DFT results

## Pb3Sn2O7 in I4/mmm, at p = 15 GPa
DFT (PBEsol) results
relative volume change: -8.348 %

## cubic double perovskite Sr2NiWO6
DFT-LDA results
remark: doubtful: the run may have ended in a false, metastable or unconverged electronic or spin state
V/N: 11.6 Å³ per atom
experiment: Sr2NiWO6 (I4/m): volume 12.22 Å³/atom (diffraction)

## CaPbH4 in P-6m2
PET-OMat-S (machine-learned potential) results
remark: without LO-TO splitting
highest-frequency Γ mode without LO–TO splitting: 1021 cm^-1

## HfW2MoN4 in P3m1, [1-100]–[11-20] shear strain: +1.5%
AM05 results
D(E) averaged from about 0.2 eV below to about 0.2 eV above EF: 0.354 states/eV per atom

## inverse Heusler Mn2CoGe in F-43m
SCAN results
remark: doubtful
D(E) averaged from about 0.2 eV below to about 0.2 eV above EF: 0.438 states/eV per atom
mean carrier speed at the Fermi energy: 2.837 10⁵ m/s
spin polarization near the Fermi level: 98.01 %
maximum site-projected spin moment: 3.204 μB

## Ta2HfC3 in Immm
PET-OMAD-S (machine-learned potential) results
V/N: 11.3 Å³ per atom

## Ni5Li4Ga in P4/m
PET-OMat-S (machine-learned potential) results
bulk modulus K: 86 GPa

## ordered Sn0.25Ge0.75O2 in C2/m
DFT (PBEsol) results
remark: doubtful: it includes the strain energy of another functional's geometry
formation energy per atom: -1.70 eV per atom

## NdNiPdAl3 in P63/mmc, -0.5% biaxial strain parallel to (0001)
DFT (PBEsol) results
lattice constant a: 5.330 Å
cell parameter along the c axis: 8.180 Å
mass density: 6.441 g/cm³
⟨dNN⟩: 2.645 Å
minimum first-shell coordination distance d_min of Ni: 2.559 Å
distance from nickel to the furthest atom in its first coordination sphere: 2.559 Å

## CuCdPb2O4 in P4mm
r2SCAN+rVV10 results
mass density: 8.657 g/cm³
⟨dNN⟩: 2.158 Å
lattice constant a: 3.935 Å
cell parameter along the c axis: 8.105 Å
Cu-site bond length averaged over the 4 nearest neighbours: 1.983 Å

## ordered OsGe0.25Si0.75 in R3, -1.5% biaxial strain parallel to (11-20)
DFT (PBEsol) results
calculated direct band gap: 0.506 eV

## Fe2AsCl, two-dimensional (2D) nanosheet, uniaxially strained by +1.6% along a shortest lattice vector, transverse dimensions unchanged
DFT (PBE) results
D(E) averaged from about 0.2 eV below to about 0.2 eV above EF: 0.476 states/eV per atom
spin polarization near the Fermi level: 34.07 %
maximum site-projected spin moment: 2.318 μB

## MgBeO2 in P3m1, uniaxially strained by +0.5% along [1-100]
DFT-LDA results
calculated band gap: 4.73 eV

## NbSiCSn in P3m1
optB86b-vdW results
remark: doubtful: it includes the strain energy of another functional's geometry
formation energy per atom: 0.44 eV per atom

## CuSnO2 in P4mm
PBE+D3(BJ) results
D(E) averaged from about 0.2 eV below to about 0.2 eV above EF: 0.378 states/eV per atom
mean carrier speed at the Fermi energy: 3.602 10⁵ m/s

## LaYO3 in R-3c, at p = 3 GPa
DFT (PBEsol) results
lattice constant a: 5.989 Å
cell parameter along the c axis: 14.27 Å
mass density: 6.198 g/cm³
⟨dNN⟩: 2.229 Å
Y-site bond length averaged over the 6 nearest neighbours: 2.214 Å